Computed values

| formula | space group | case | lab value | theory | remark | result |
|---|---|---|---|---|---|---|
| KAgC2 | P42/mmc | - | - | r²SCAN | - | computed smallest direct gap 2.872 eV |
| KAgC2N2 | R-3m | - | - | HSE06 | - | computed smallest direct gap 4.786 eV |
| ferric bromide | R-3, #148 | at p = 2 GPa | FeBr3 (R-3) at ambient pressure: ordered moment 4.9 μB (single crystal, for Fe, 4.8 K, single-crystal neutron diffraction) | HSE06 | - | computed smallest direct gap 2.285 eV; largest spin moment on one atom 4.075 μB |
| C25H23NO | C2 | - | - | HSE06+D3(BJ) | - | computed smallest direct gap 2.709 eV |
| Cd2SiGeP3Bi | P1, #1 | - | - | HSE06 | - | computed smallest direct gap 1.036 eV |
| ZnGa2SnO6 | R3, #146 | under uniaxial strain of +1% in the [11-20] direction | - | HSE06 | - | computed smallest direct gap 3.749 eV; energy relative to the unstrained cell 0.732 meV/atom; uniaxial stress, positive in tension 2.424 GPa |
| NaLi2AcBi2 | P-3m1, #164 | - | - | HSE06 | - | computed smallest direct gap 1.377 eV; hole mass (harmonic mean over directions) 0.177 m_e |
| ordered GeSe0.25Te0.75 | Cm, #8 | +1.8% [010]/[001] shear strain | - | B1WC | - | computed smallest direct gap 0.884 eV |
| molybdenum trisulphide | Pnma, #62 | - | - | HSE06 | - | computed smallest direct gap 1.629 eV |
| RbKP6 | I422 | - | - | GW (G₀W₀@r2SCAN) | - | computed smallest direct gap 2.219 eV |
| N2O | Pnma | at 8 GPa | - | LDA | - | computed smallest direct gap 5.537 eV |
| RbAg2PS4 | I-42m, #121 | - | - | HSE06@PBE | - | computed smallest direct gap 2.778 eV |
| CBrN | I4mm, #107 | at p = 2 GPa | - | LDA | - | computed smallest direct gap 4.373 eV |
| ordered GaTe0.625Se0.375 | Pm, #6 | Pm site ordering, fraction of unlike pairs = 19% | - | rev-vdW-DF2 | - | computed smallest direct gap 0.255 eV |
| CaSnTeO6 | P312, #149 | under uniaxial strain of +3% in the [1-100] direction | - | HSE06 | - | computed smallest direct gap 4.736 eV; hole mass (harmonic mean over directions) 3.664 m_e; energy relative to the unstrained cell 6.773 meV/atom; uniaxial stress, positive in tension 5.610 GPa |
| Cd4Sn2S3Se3 | Cm | on the lattice of Pb4Sn2S3Se3 | - | GW (G₀W₀@PBEsol) | doubtful: the cells may differ in a second way, such as a distortion that only some of them made, so their differences needn't come from the stated change | computed smallest direct gap 1.256 eV |